Computed values

r2SCAN+rVV10 run on Bi17As2 (space group R3m) finished: atomic volume = 33.9 Å3/atom
r2SCAN+U run on LiCrGe2O6 (space group R-3) finished: atomic volume = 10.8 Å3/atom [measured: LiCrGe2O6 (P21/c): volume 10.79 Å³/atom (295 K, diffraction)]
DFT (r2SCAN) run on Si28BC31P4 (space group P-43m) finished: atomic volume = 10.3 Å3/atom
DFT (r2SCAN) run on SmOs4B4 (space group P42/n) finished: atomic volume = 12.7 Å3/atom
DFT (r2SCAN) run on Li3NiIr5Zn (space group Cm) finished: atomic volume = 13.2 Å3/atom
rev-vdW-DF2 run on ordered GeSe0.5S0.5 (space group R3m) finished: atomic volume = 21.8 Å3/atom
DFT (r2SCAN) run on K2Ba4Sn7Sb2O24 (space group P-1) finished: atomic volume = 16.1 Å3/atom
DFT (r2SCAN) run on HfTa3C4 (space group P-3m1) finished: atomic volume = 11.4 Å3/atom